| compound | space group | case | method | remark | result | experiment |
|---|---|---|---|---|---|---|
| Ge2SbGaTe5 | P3m1 | - | rev-vdW-DF2 | - | density of states within about 0.4 eV of the Fermi level 0.339 states/eV per atom | - |
| In₅GaP₃As₃ | Cm | - | revPBE | doubtful: the gap is so narrow that the bands may be inverted | hole mass (harmonic mean over directions) 0.076 m_e | - |
| Ti₂Ni₂GeSi | Pmn2₁ | - | DFT-r2SCAN | - | density of states within about 0.4 eV of the Fermi level 0.503 states/eV per atom | - |
| LiAg₂ | P-3m1 | - | DFT-r2SCAN | - | density of states within about 0.2 eV of the Fermi level 0.273 states/eV per atom; mean Fermi velocity 11.53 10⁵ m/s | - |
| CuSe(10-10) | P6₃/mmc | 6.7 Å thick layer | DFT-PBEsol | - | surface energy 0.66 J/m2 | - |
| wurtzite ZnTe | P63mc | (10-10) surface, 11.1 Å film | HSE06@PBE | - | electron affinity 3.06 eV | ZnTe (cubic, F-43m): electron affinity = 3.5 eV |
| Ta3GeSi5 | C2 | - | DFT-PBE | - | volume 14.9 Å³/atom | - |
| AgO | I4₁/a | - | MACE-MPA-0 (machine-learned potential) | doubtful: it relaxed to a cell whose proportions differ from the given one's by over 8% | volume 13.5 Å³/atom | volume = 13.31 Å³/atom (diffraction) |
| ordered GeSe₀.₅S₀.₅ | Pmc2₁ | - | rev-vdW-DF2 | - | volume 22.3 Å³/atom | - |
| In₃NAsSb | P3m1 | neutral N vacancy (VN), 24-atom simulation cell | DFT-PBE | - | density of states within about 0.4 eV of the Fermi level 0.292 states/eV per atom | - |
| BaSrBiCl(110) | P4/mmm | 13.2 Å thick layer | PBE+D3(BJ) | - | electron affinity 2.82 eV | - |
| wurtzite InP(10-10) | - | 14.2 Å thick layer | DFT-PBE | - | electron affinity 3.83 eV | InP (zinc blende, F-43m): electron affinity = 4.38 eV (300 K) |
| W₂MoS₅Se | Cm | - | GLLB-SC | - | hole mass (harmonic mean over directions) 0.757 m_e | - |
| RuOCl₂ | - | Fe substitutional on Ru (FeRu) in a sheet, 25% Fe-doped, at an in-plane biaxial strain of -1% | RPBE | doubtful: the k-mesh, or the interpolation on it, may be too coarse | work function 6.19 eV | - |
| CoAgSi₄ | R-3m | - | DFT-PBEsol | - | lattice constant a 3.793 Å; lattice constant c 21.77 Å; density 5.125 g/cm³; mean distance to the nearest neighbour 2.333 Å; shortest distance between two atoms 2.242 Å | - |
| Ti₂W₃CN₄ | P3m1 | - | DFT-PBEsol | - | lattice constant a 2.866 Å; lattice constant c 13.87 Å | - |
| orthorhombic ZnSiN₂ | - | - | DFT-PBE | doubtful: it includes the strain energy of another functional's geometry | formation energy -0.89 eV/atom | - |
| WMoS4 | C2/m | sheet, 2 layers | DFT (LDA) | - | ionization potential 5.64 eV | - |
| Ti₃W₃C₅ | Cm | vanadium substitutional on Ti (site 1 of 2), 1 out of 9 | DFT-PBEsol | - | density of states within about 0.4 eV of the Fermi level 0.375 states/eV per atom | - |
| TiSiC₂ | Cm | As substitutional on C (AsC) (site 3 of 10), 1 out of 20 | HSEsol | doubtful | theoretical widest gap near the Fermi level 0.628 eV | - |
| ordered ZnSe₀.₂Te₀.₈(100) | I-4 | 4.7 Å thick layer | PET-MAD-S 1.6 (machine-learned potential) | - | surface energy 0.51 J/m2 | - |
| zinc-blende AlN(110) | - | 6.2 Å thick layer | HSE06@PBE | - | theoretical smallest direct gap 3.995 eV | AlN (F-43m): smallest direct gap = 5.93 eV (film, spectroscopic ellipsometry) |
| Cd2Hg2SeTe3 | R3m | Sb substituting for Hg (next to 4 Te), 1 in 8 | SevenNet-l3i5 (machine-learned potential) | - | substitution energy 0.76 eV | - |
| Mg2HgZnO4 | Amm2 | neutral Mg vacancy, 32-atom cell | DFT-r2SCAN | - | mean outward shift of the defect site's first shell of neighbours 0.242 Å; largest shift of a host atom 0.507 Å | - |